First-principles data

Compound, Space group, Case, Functional, Remark, V/N [A^3/atom], measured
barium sulfide, #194, -, BEEF-vdW, -, 33.2, BaS (Fm-3m): volume = 32.58 Å³/atom (diffraction)
KAs4N3O6, #191, -, r2SCAN+rVV10, -, 15.6, -
B2 TiNi, Pm-3m, -, MEAM (force field), -, 13.5, TiNi (P21/m): volume = 13.69 Å³/atom (diffraction)
RuCo7, #187, -, HSE06, "doubtful: the run may have ended in a false, metastable or unconverged electronic or spin state", 12.2, -
TaPt6Ni2, #12, -, PBEsol, -, 14.2, -
Ba3Mg6Pt3Ag2Au, #42, -3% equibiaxial strain in (010), PBEsol, -, 23.0, -
TiW2Al6, C222, -, OFR2, -, 15.5, -
Hg3ZnS2Te2, #156, -, OFR2, -, 28.4, -
Hf3Zr2N4, C2/m, at 7.5 GPa, r²SCAN, -, 12.7, -
Co6LiZnGa4, #139, -0.5% equibiaxial strain in (100), r²SCAN, -, 11.2, -
TiCo8, I4/mmm, -0.8% uniaxial strain along [001], PET-OMat-S (machine-learned potential), -, 11.3, -
WMoAs2Br2, #156, +1% equibiaxial strain in (0001), r2SCAN+rVV10, -, 20.9, -
Cd3SSe2, #156, "ε_[0001] = +3.6%, uniaxial", Stillinger-Weber (force field), -, 27.3, -
Hf3PtS4Te4, #10, +1% equibiaxial strain in (100), r2SCAN+D3(BJ), -, 26.8, -
germanium diphosphide, #205, -, r²SCAN, -, 17.6, -
copper zinc silicon sulfide, #40, -, PBEsol, -, 17.6, "Cu2ZnSiS4 (Pmn21): volume = 18.26 Å³/atom (296 K, diffraction)"